DFT results

[WC] AlFeLa2O6 (P4/mmm, No. 123): density of states within about 0.2 eV of the Fermi energy = 0.272 states/eV per atom, spin polarisation near the Fermi level = -64.74 %, max. atomic spin moment m_s = 3.285 Bohr magnetons
[DFT (LDA)] antimony(III) iodide (SbI3) (P-31m, No. 162): cell volume per atom = 39.1 Å³/atom [measured: SbI3 (R-3): volume = 42.20 Å³/atom (diffraction)]
[SOGGA11] CrLaCl2F4 (I4/mmm, No. 139), +1% biaxial strain in the (001) plane: net magnetic moment μ = 0.38 μB/atom
[MS-B86bl] IrLa4O7 (C2/m, No. 12), at 8 GPa: calculated energy band gap = 0.00 eV